DFT results

Calculations on h-BN-type magnesium monoxide (temperature: 300, grain: 1) with DFT-HSE06 yield a lattice thermal cond. κ_latt ∥ c (T = 300 K, HSE06, Boltzmann eq.) of 121.82 W m⁻¹ K⁻¹. Measurements on MgO (Fm-3m) find a thermal conductivity of 60 W/(m K) (295 K).
With DFT-HSE06, we obtain for orthorhombic BaAu₂SnTe₄ in C222₁ (temperature: 300) a lattice thermal cond. κ_latt ∥ c (T = 300 K, HSE06, Boltzmann eq.) of 0.28 W m⁻¹ K⁻¹.
With DFT-HSE06, we obtain for cubic actinium oxyfluoride (AcOF) in F4̄3m (temperature: 300) a lattice thermal cond. κ_latt ∥ c (T = 300 K, HSE06, Boltzmann eq.) of 9.97 W m⁻¹ K⁻¹.
Calculations on orthorhombic Hf₂Ta₂O₉ in Amm2 (temperature: 300, grain: 20) with DFT-HSE06 yield a lattice thermal cond. κ_latt ∥ c (T = 300 K, HSE06, Boltzmann eq.) of 15.37 W m⁻¹ K⁻¹.
With DFT-HSE06, we obtain for hexagonal LaZnGa₂AlP₄O in P6₃mc (temperature: 300) a lattice thermal cond. κ_latt ∥ c (T = 300 K, HSE06, Boltzmann eq.) of 8.65 W m⁻¹ K⁻¹.
Calculations on Mg2BeTa6O11 in P3m1 (temperature: 300) with DFT-HSE06 yield a lattice thermal cond. κ_latt ∥ c (T = 300 K, HSE06, Boltzmann eq.) of 4.81 W m⁻¹ K⁻¹.
With DFT-HSE06, we obtain for Co3AlO6 in R3 (temperature: 300) a lattice thermal cond. κ_latt ∥ c (T = 300 K, HSE06, Boltzmann eq.) of 74.29 W m⁻¹ K⁻¹.
Calculations on trigonal Re₂SiO₆ in P3̄1m (temperature: 300) with DFT-HSE06 yield a lattice thermal cond. κ_latt ∥ c (T = 300 K, HSE06, Boltzmann eq.) of 58.43 W m⁻¹ K⁻¹.
With DFT-HSE06, we obtain for tetragonal MgHgSe₂ in I4̄2d (temperature: 300) a lattice thermal cond. κ_latt ∥ c (T = 300 K, HSE06, Boltzmann eq.) of 1.32 W m⁻¹ K⁻¹.
Calculations on orthorhombic MgGa₂GeN₄ in Pmn2₁ (temperature: 300) with DFT-HSE06 yield a lattice thermal cond. κ_latt ∥ c (T = 300 K, HSE06, Boltzmann eq.) of 96.78 W m⁻¹ K⁻¹.
With DFT-HSE06, we obtain for orthorhombic Zn₄Sn₃O₁₀ in Pmn2₁ (temperature: 300) a lattice thermal cond. κ_latt ∥ c (T = 300 K, HSE06, Boltzmann eq.) of 16.85 W m⁻¹ K⁻¹.
With DFT-HSE06, we obtain for weberite-type Y₃TaO₇ in C222₁ (temperature: 300) a lattice thermal cond. κ_latt ∥ c (T = 300 K, HSE06, Boltzmann eq.) of 4.01 W m⁻¹ K⁻¹.